First-principles data

compound & space group & theory & remark & top zone-centre optical mode [cm^-1] & measured \\
\hline
TaCoSr$_2$O$_6$ & Fm$\bar{3}$m & r2SCAN meta-GGA & without LO-TO splitting & 859 & - \\
Hf$_{2}$PoO$_{6}$ & No. 162 & r2SCAN meta-GGA & without LO-TO splitting & 684 & - \\
perovskite calcium stannate & - & r2SCAN meta-GGA & without LO-TO splitting & 725 & - \\
Sr$_{4}$SnW$_{2}$O$_{12}$ & No. 148 & r2SCAN meta-GGA & without LO-TO splitting & 873 & - \\
LiInSe$_{2}$ (lithium indium diselenide) & No. 166 & r2SCAN+rVV10 & without LO-TO splitting & 275 & - \\
Li$_{2}$Si$_{5}$O$_{11}$ & No. 5 & r2SCAN+rVV10 & without LO-TO splitting & 1251 & - \\
K$_{2}$SnAs$_{2}$ & No. 72 & r2SCAN+rVV10 & without LO-TO splitting & 238 & - \\
Rb$_{2}$NaAu$_{3}$Sb$_{2}$ & No. 166 & r2SCAN+rVV10 & without LO-TO splitting & 186 & - \\
lucabindiite (KAs$_{4}$O$_{6}$Cl) & - & r2SCAN+rVV10 & without LO-TO splitting & 820 & - \\
NaAu3Se2 & P-3m1 & r2SCAN meta-GGA & without LO-TO splitting & 242 & - \\
Cs$_{2}$TlBi & No. 225 & r2SCAN+rVV10 & without LO-TO splitting & 73 & - \\
BaGaO(BO$_{3}$) & No. 143 & r2SCAN meta-GGA & without LO-TO splitting & 1281 & - \\
ScCuAsCl & No. 164 & r2SCAN meta-GGA & without LO-TO splitting & 305 & - \\
delafossite LuAgO2 & R-3m & r2SCAN meta-GGA & without LO-TO splitting & 622 & - \\
tetragonal barium peroxide & - & r2SCAN+rVV10 & without LO-TO splitting & 911 & highest zone-centre phonon = 843 cm⁻¹ (powder, Raman) \\
PbSb2O6-type CaSb2O6 & P-31m & r2SCAN meta-GGA & without LO-TO splitting & 665 & - \\